Computed values

Compound	Symmetry	Method	Average volume per atom [A^3/atom]	lab value
CdPo (cadmium polonide)	No. 216	PET-MAD-S 1.6 (machine-learned potential)	38.0	volume = 37.01 Å³/atom (diffraction)
Mo4IrPt2Ni	No. 38	DFT-r2SCAN	14.7	-
Ba2Mg2SiGe	No. 26	DFT-PBEsol	27.2	-
Sn2Se3	P-3m1	optB88-vdW	27.8	-
InGaP2	No. 26	DFT-PBEsol	22.6	-
Rh4PdAl5	No. 123	DFT-PBEsol	13.3	-
CaPt6B2	No. 191	DFT-PBEsol	16.1	-
SrPtAlGaSi	C2	SG4	19.3	-